When CaAlSi (P-6m2) is measured, a = 4.196, c = 4.414 Å (hexagonal 1H, flat AlSi planes, single crystal, synchrotron x-ray and neutron diffraction). 1H-CaAlSi (space group No. 187) was studied in PBE, where its cell length a equals 4.213 Å, its lattice constant c equals 4.377 Å, its density equals 2.348 g/cm^3, its mean NN distance equals 2.713 Å and its minimum distance between any two atoms equals 2.433 Å.